WSSe (R3m), atomically thin sheet, number of layers: 3
functional: SCAN
computed bandgap: 0.54 eV
measured: WSSe (R3m): optical gap 1.77 eV (film, 1 layer, 295 K, micro-photoluminescence peak)

BiGd2O2 (I4/mmm)
functional: PBEsol
computed bandgap: 0.00 eV

GaIn3TeSe3 (Cm), atomically thin sheet, number of layers: 2
functional: HSE06@PBE
computed bandgap: 1.60 eV

(11-20) Na2BaS2 surface (P-3m1), thickness t = 9.1 Å
functional: HSE06@PBE
computed bandgap: 3.36 eV